crystal	symmetry	system	method	remark	volume [Å³/atom]	measured
ZrTi6Sn4	R-3m	+1% biaxial strain in the (0001) plane	r²SCAN	-	19.6	-
C28H24N2O4S4	No. 2	at 0.5 GPa	PET-MAD-S 1.6+D3(BJ) (machine-learned potential)	-	9.8	C28H24N2O4S4 (P-1) at ambient pressure: volume 10.78 Å³/atom (296 K, diffraction)
Fe13Ge3	Pm-3m	-	PBEsol	-	11.1	-
Ba2HfSTe2Se	No. 71	+1.6% biaxial strain in the (010) plane	r²SCAN	-	33.4	-
PdSe2	No. 14	-3% biaxial strain in the (010) plane	rVV10	-	21.8	unstrained PdSe2 (Pbca): volume 21.20 Å³/atom (diffraction)
NbW2S4Se2	P-3m1	-	rev-vdW-DF2	-	19.0	-
BaRu2SnO6	P4/mmm	-	SevenNet-0 (machine-learned potential)	-	12.9	-
NbPd2	Immm	+1.2% biaxial strain in the (001) plane	HSE06	-	15.7	-
WNi4Al3	I4/mmm	-	EAM (force field)	-	13.7	-
lonsdaleite Ge	-	-	Tersoff (force field)	-	22.6	Ge (Fd-3m): volume 22.64 Å³/atom (298 K, diffraction)
Mn2Pt3Au3	Pmmm	-	MACE-MPA-0 (machine-learned potential)	-	16.2	-
CoCuBi	No. 216	-	PET-OMat-S (machine-learned potential)	-	19.1	-
ZnPb2Sn2Te5	R3m	-	SevenNet-0 (machine-learned potential)	-	32.0	-
zinc-blende BeS	-	-0.75% biaxial strain in the (111) plane	PBEsol	-	14.0	-
Ag2PbSiO4	I-4	at 16 GPa	PBEsol	-	12.5	-
AlB2	P6/mmm	+2% uniaxial strain along [11-20]	HSE12s	-	8.6	-
ordered Mg0.4Zn0.6Se0.6Te0.4	No. 160	-	r²SCAN	-	26.6	-
La2YMn4Sn4	No. 71	at 6 GPa	SevenNet-0 (machine-learned potential)	not the ground state	21.2	-
SrNiCoSn2	P4/nmm	-	PBEsol	-	20.1	-
Ru	-	-1.6% biaxial strain in the (0001) plane	SCAN	-	13.1	unstrained Ru (P63/mmc): volume 13.55 Å³/atom (diffraction)
In	No. 229	-	optB88-vdW	-	28.3	In (I4/mmm): volume 26.14 Å³/atom (diffraction)
Ta2CrMn	No. 225	-	PBEsol	-	14.1	-
PtNb2S6	No. 1	-	r2SCAN+D3(BJ)	-	19.4	-
Cs2GeClBr5	No. 107	-	r²SCAN	-	34.6	-